Experiment gives K3Fe(CN)6 (P21/c) a volume of 18.33 Å³/atom (diffraction). When monoclinic K3Fe(CN)6 (P21/c) is calculated with DFT-r2SCAN, the mean atomic volume is 18 Å3/atom.
We ran DFT-r2SCAN on Na2Cl3F6 (C2/c) and found that its EFG V_zz (Na) is -0.66 ×10²¹ V/m², its EFG asymmetry parameter η at the Na site is 0.42, its magnitude of the Na quadrupole coupling constant is 1.67 MHz and its highest zero-field quadrupole resonance frequency of the Na nuclei is 0.859 MHz.
When Ba6Ru3O12Cl2 (P-3m1) is calculated with DFT-HSE06, the calculated band gap is 1.8 eV.
When ScZnGe (P63/mmc) is calculated with DFT-r2SCAN, the reflectivity for light of wavelength 450 nm is 53 %, the reflectivity for light of wavelength 550 nm is 52 %, the reflectivity for light of wavelength 633 nm is 55 % and the reflectivity for light of wavelength 650 nm is 55 %.
When LiCuMn2O6 (Cm) is calculated with r2SCAN+U, the ΔE_hull is 108 meV per atom and the mass per unit volume is 3.81 g/cc.
When SrIrAs2 (Cmcm) is calculated with DFT-r2SCAN, the interband part of Im ε(ω) at a photon energy of 0.5 eV is 56, the interband part of Im ε(ω) at a photon energy of 0.75 eV is 30, the interband part of Im ε(ω) at a photon energy of 1 eV is 20, the interband part of Im ε(ω) at a photon energy of 1.25 eV is 15, the interband part of Im ε(ω) at a photon energy of 1.5 eV is 13 and the interband part of Im ε(ω) at a photon energy of 2 eV is 11.
When Fe2InO4 (C2/m) is calculated with r2SCAN+U, the magnetic moment per atom is 0.0 Bohr magnetons per atom.
When D019 Ti3In (P63/mmc) is calculated with DFT-r2SCAN, the unscreened plasma energy of the conduction electrons is 2.21 eV, the minimum unscreened plasma energy over polarizations is 1.87 eV, the lowest plasmon excitation energy is 5.60 eV, the LSPR quality factor −ε′/ε″ (λ = 633 nm) is 0.01, the solar absorptivity of the opaque material is 42 % and the visible light transmittance of a 10 nm film is 24 %.
When La12Ni6Si (Im-3) is calculated with DFT-r2SCAN, the unscreened plasma energy of the conduction electrons is 2.04 eV, the lowest plasmon excitation energy is 11.00 eV, the LSPR quality factor −ε′/ε″ (λ = 633 nm) is 0.26, the solar absorptivity of the opaque material is 38 %, the visible light transmittance of a 10 nm film is 26 % and the mean imaginary dielectric constant ε₂ due to interband transitions at wavelengths of 800 to 2500 nm is 47.
We ran DFT-r2SCAN on TiTa(PO4)3 (R3c) and found that its 2p-projected electron count per O site in the occupied bands is 5.0 and its centroid of the occupied O 2p PDOS (E_VBM = 0) is -2.98 eV.
We ran r2SCAN+rVV10 on FrSn2Cl5 (I4/mcm) and found that its ΔE_hull is 0.0 meV per atom, its mass per unit volume is 4.27 g/cc and its formation energy E_f calculated with spin–orbit coupling (SOC) is -1.519 eV per atom.
We ran DFT-r2SCAN on NbV2Ru3 (Pmma) and found that its mean atomic volume is 14 Å3/atom.
We ran DFT-r2SCAN on Sc4Ir3In (P4/mmm) and found that its mean Bader charge on scandium atoms is 1.60 e, its mean Bader charge on iridium atoms is -1.92 e and its mean Bader charge on indium atoms is -0.64 e.
When RbSi2O4(OH) (Pna21) is calculated with r2SCAN shifted to the HSE06 gap, the threshold energy for direct absorption of 1 per micrometer is 7.12 eV, the calculated onset–gap separation (E_onset − E_gap) is 0.40 eV, the threshold energy for direct absorption of 10 per micrometer is 8.69 eV, the direct absorption coefficient at 589 nm is 0.00 per μm and the η_max of an ideal 0.5 μm thick solar cell (direct transitions only) is 0.0 %.
We ran DFT-r2SCAN on AgAu2 (Immm) and found that its shear modulus of elasticity is 26.9 GPa, its elastic modulus is 75.8 GPa, its transverse contraction ratio is 0.41, its mass per unit volume is 15.9 g/cc, its bulk modulus B is 136 GPa and its A_U is 1.0.
When Co2Ni5Pt (Immm) is calculated with DFT-r2SCAN, the magnetization is 0.99 T and the electron spin polarisation at ε_F is -72 %.